Simulation summary

Compound  Symmetry  Case  Functional  Remark  Result  observed
Pb₃ZrTi₂O₉  P4mm, No. 99  -  DFT (LDA)  doubtful: it includes the strain energy of another functional's geometry  formation energy -2.67 eV/atom  -
TaSiCSn  Pmm2  -  DFT (PBEsol)  -  lowest optical phonon at the zone centre (negative if imaginary) 76.22 cm⁻¹  -
Co₂Cr₂O₇  Fdd2, No. 43  -  DFT (r2SCAN)  -  magnetic moment 0.00 μB/atom  -
Zr₂SnGeO₈  Cmm2, No. 35  -  WC  -  formation energy -2.59 eV/atom  -
InGaN₂  Cm, No. 8  -3% strain applied along the [001] axis  r2SCAN+D3(BJ)  -  calculated band gap 0.87 eV  In0.5Ga0.5N (alloy, wurtzite, P63mc): band gap 1.75 eV (film, 295 K, optical absorption)
lead-tin yellow type I (Pb₂SnO₄)  P4₂/mbc, No. 135  at 2 GPa  HSE06@PBE  -  calculated smallest direct gap 3.225 eV  -
GeHf₅N₈  I4̄, No. 82  -  PET-OMat-S (machine-learned potential)  -  shear modulus (Hill average) 31.36 GPa; Young's modulus (Hill average) 85.84 GPa; elastic constant C11 138.8 GPa; elastic constant C12 131.2 GPa; elastic constant C13 66.21 GPa; elastic constant C33 175.4 GPa  -
RbAgCl₂  P3̄m1, No. 164  -  PET-OMat-S (machine-learned potential)  -  formation energy -1.27 eV/atom  -
2H-WSe₂  -  -3.6% strain applied along the [0001] axis  DFT (LDA)  -  volume 18.9 Å³/atom  unstrained WSe2 (P63/mmc): volume 20.15 Å³/atom (diffraction)
CdHgZn2Se4  P3m1  +2% biaxial strain in the (11-20) plane, other dimensions held  DFT (PBE)  -  mean distance to the nearest neighbour 2.576 Å; shortest distance from Hg to its first shell of neighbours 2.699 Å; longest distance from Hg to its first shell of neighbours 2.723 Å  -
CuInSn  P3m1, No. 156  -  DFT (PBEsol)  -  density of states within about 0.2 eV of the Fermi level 0.358 states/eV per atom; mean Fermi velocity 10.59 10⁵ m/s  -
Tm₂FeB₄  Ibam, No. 72  -  DFT (PBE)  -  lattice constant a 7.733 Å; lattice constant b 10.31 Å; lattice constant c 5.061 Å  -
W₂MoO₉  Cmmm, No. 65  -2.25% strain applied along the [010] axis  HSE06@PBE  -  calculated smallest direct gap 2.611 eV  -
BaCaZr₂O₆  P4/mmm, No. 123  starting from P4/mmm structure 2  DFT (PBEsol)  -  volume 14.2 Å³/atom  -
HfTa₂NbC₄  Cm, No. 8  -2.25% biaxial (001) strain at constant perpendicular cell length  DFT (r2SCAN)  -  mean distance to the nearest neighbour 2.199 Å; shortest distance from C to its first shell of neighbours 2.187 Å; longest distance from C to its first shell of neighbours 2.267 Å  -
Ta₂Se₅  Cmmm, No. 65  -  MACE-MPA-0 (machine-learned potential)  -  formation energy -0.43 eV/atom  -
ScLaBiFeO6  R3  +0.8% biaxial strain in the (0001) plane  DFT (PBEsol)  -  lattice constant a 5.702 Å; lattice constant c 13.71 Å; density 7.028 g/cm³; mean distance to the nearest neighbour 2.080 Å; shortest distance from O to its first shell of neighbours 1.948 Å; longest distance from O to its first shell of neighbours 2.389 Å  -
Hf₂CN  P4/mmm, No. 123  -2.4% (001) biaxial strain  DFT (PBE)  -  volume 11.7 Å³/atom  -
Pb₂HfTiO₆  I4/m, No. 87  -  DFT (PBE)  doubtful  electron effective mass 0.87 m_e  -
HfZrSe₄  -  nanosheet, in-plane strain: +3%, biaxial  DFT (PBE)  -  calculated band gap 0.83 eV  -
CSi₂  Cm, No. 8  -  DFT (PBEsol)  -  density 2.914 g/cm³; mean distance to the nearest neighbour 1.905 Å; lattice constant a 14.70 Å; lattice constant b 3.232 Å; lattice constant c 6.735 Å; β of the conventional cell 103.7 °  -
Sc₂PbHfO₆  R3̄, No. 148  at 3 GPa  DFT (PBEsol)  -  electron effective mass 0.80 m_e  -
CdZnW₂O₈  P2, No. 3  -1.5% strain applied along the [010] axis  HSE06@PBE  -  calculated smallest direct gap 4.772 eV  -
Fe₃NiBi₈O₁₆  C2, No. 5  -  PBE+U  -  lattice constant a 12.16 Å; lattice constant b 12.16 Å; lattice constant c 6.322 Å; β of the conventional cell 95.00 °  -
Ge₄SSe₃  Pmmm, No. 47  -  DFT (PBEsol)  doubtful: it includes the strain energy of another functional's geometry  formation energy -0.25 eV/atom  -
6H-Ba₃CoSb₂O₉  -  -  DFT (r2SCAN)  -  largest spin moment on one atom 2.700 μB  ordered moment 1.35 μB (6-layer polytype, for Co, 2.3 K, powder neutron diffraction)
MgZrH₃  Cmcm, No. 63  -  SCAN  -  density of states within about 0.2 eV of the Fermi level 0.243 states/eV per atom  -
CeGdCuO₄  Cmcm, No. 63  -  MACE-MPA-0 (machine-learned potential)  -  volume 13.2 Å³/atom  -
LiNbO₃  C2/m, No. 12  -0.8% strain applied along the [100] axis  DFT (PBEsol)  -  longest distance from Li to its first shell of neighbours 2.060 Å; mean transverse strain 0.164 %  -
Ti₈C₅  R3̄m, No. 166  +1.5% strain applied along the [0001] axis  DFT (PBEsol)  -  density of states within about 0.4 eV of the Fermi level 0.516 states/eV per atom  -
Hg₂AsBr  P3m1, No. 156  -  DFT (PBE)  -  volume 34.1 Å³/atom  -
HgCd₃S₂Se₂  P3m1, No. 156  +2% (0001) biaxial strain  DFT (PBE)  -  calculated smallest direct gap 0.276 eV  -